First-principles data

With DFT-LDA, we obtain for monoclinic InGa5Te3Se3 (Cm) (uniaxial strain ∥ [010]: +2%, transverse dimensions constant) a calculated E_g (direct) of 0.826 eV.

Measurements on unstrained Ba3V2O8 (R-3m) find a band gap of 3.8 eV (powder, diffuse reflectance). Calculations on palmierite-type Ba3V2O8 (uniaxial strain ε = -1.5% along [1-100]) with HSE yield a calculated E_g (direct) of 5.561 eV.

With OFR2, we obtain for CaAlNi4 (F-43m) a heat of formation of -0.22 eV atom⁻¹.

With GGA-PBEsol, we obtain for CrB-type YSi a V/N of 21.1 Å^3/atom.

With GGA-PBEsol, we obtain for tetragonal WMnCoGa (I4/mmm) a heat of formation of -0.11 eV atom⁻¹.

With r2SCAN+D3(BJ), we obtain for K2AuAgS2 (C2/m) an effective mass of electrons of 0.43 m0.

Calculations on Na2SnGeTe4 (Fmm2) with PET-OMat-S (machine-learned potential) yield a bulk modulus B of 18 GPa.

With Stillinger-Weber (force field), we obtain for orthorhombic Cd2STe (Pmn21) (at a pressure of 1 GPa) (remark: without LO-TO splitting) a highest-frequency Γ mode without LO–TO splitting of 364 cm⁻¹.